Simulation summary

formula; symmetry; case; method; remark; result; experiment
RbK₂TlBr₄; P2/m, monoclinic; -; r2SCAN meta-GGA; -; volume 38 Å³/atom; -
MoPtNi2; I4/mmm; -; PET-OMat-S (machine-learned potential); without LO-TO splitting; highest zone-center phonon 224 cm-1; -
Sn₂F₃Cl; Cmcm, orthorhombic; -; DD-PBE0; -; calculated band gap 4.8 eV; -
Y₂NiZn; P4/mmm, tetragonal; -; GGA-PBEsol; -; formation energy -0.4 eV/atom; -
KNa₂POS₃; Cm, monoclinic; at 1 GPa; DD-PBE0; -; calculated smallest direct gap 5.495 eV; -
WC-type MoP; -; strained +0.75% in shear between [11-20] and [1-100]; MACE-MPA-0 (machine-learned potential); without LO-TO splitting; highest zone-center phonon 230 cm-1; unstrained MoP (P-6m2): highest zone-centre phonon 409 cm⁻¹ (single crystal, Raman at room temperature)
TlScF6; R-3; at 10 GPa; HSE06 hybrid DFT; -; "lattice constant a 4.868 Å; lattice constant c 14.67 Å; density 6.013 g/cm³; mean distance to the nearest neighbour 2.003 Å; shortest distance from Sc to its first shell of neighbours 1.986 Å; longest distance from Sc to its first shell of neighbours 1.986 Å"; -
HfSnGe₂O₈; Pmmm, orthorhombic; -; HSE06 hybrid DFT; -; calculated smallest direct gap 3.207 eV; -
Au2InAl3; P-4m2; -; GGA-PBEsol; -; formation energy -0.4 eV/atom; -
VCo3; Pm-3m; -; DFT-LDA; -; lowest optical phonon at the zone centre (negative if imaginary) 213.0 cm⁻¹; -
Ca₄Po₃Te; Pm-3m, cubic; biaxial ε_∥ = +1.2%, (001) plane; GGA-PBEsol; doubtful; static dielectric constant 14; -
Zr2PdAl3; R-3m; -; r²SCAN-L; -; density of states within about 0.2 eV of the Fermi level 0.964 states/eV per atom; -
Zr₂AgSi; P4/mmm, tetragonal; -; HSE06 hybrid DFT; -; formation energy -0.3 eV/atom; -
YOBr; R-3m, rhombohedral; -; HSE06+D3; -; calculated smallest direct gap 5.411 eV; -
FeCo₂Zn; Fm-3m, cubic; -; GGA-PBEsol; -; "elastic constant C12 184.9 GPa; elastic constant C44 156.9 GPa; largest spin moment on one atom 2.623 μB; Poisson's ratio (Hill average) 0.321"; -
Au₂Cu₃In; P-6m2, hexagonal; -; r2SCAN meta-GGA; -; "density 12.24 g/cm³; mean distance to the nearest neighbour 2.619 Å; lattice constant a 2.874 Å; lattice constant c 13.27 Å; mean distance from the Cu site to its 12 nearest neighbours 2.714 Å"; -